First-principles data

| compound | symmetry | method | atomic volume [Å^3/atom] | measured |
|---|---|---|---|---|
| orthorhombic W3Ta | No. 71 | r2SCAN+SOC | 16.3 | - |
| CsSnH | Ama2 | optB86b-vdW | 33.0 | - |
| Ge2Sn4Se5Te | P3m1 | r2SCAN meta-GGA | 27.3 | - |
| tetragonal silver monochloride | No. 136 | GFN1-xTB (tight binding) | 28.4 | AgCl (Fm-3m): volume = 21.33 Å³/atom (diffraction) |